Simulation summary

Q: What does PBEsol give for ZnSe in F-43m, No. 216 (lattice fixed to that of ZnS)?
A: The computed electronic band gap is 1.88 eV.
As measured, unstrained ZnSe (phase not stated) has a band gap of 2.82 eV (direct (Γ), extrapolated to 0 K).

Q: What does PBE give for ordered IrGe0.5Si0.5 in Fm-3m, No. 225?
A: The computed electronic band gap is 0.00 eV.

Q: What does HSE06@PBE give for B1 SrO?
A: The computed electronic band gap is 5.02 eV.
Experimentally, it has a band gap of 5.7 eV.

Q: What does HSEsol give for wurtzite CdS?
A: The computed electronic band gap is 2.13 eV.
In the lab, CdS (P63mc) shows a band gap of 2.42 eV.